{"formula": "3R-copper(I) chromite", "xc": "PBE0", "remark": "not the ground state", "largest on-site spin moment [Bohr magnetons]": 2.898, "measured": "ordered moment 2.8 μB (for Cr, give or take 0.2, the largest moment of an elliptical helix, at 5 K, by neutron diffraction, on a single crystal)"}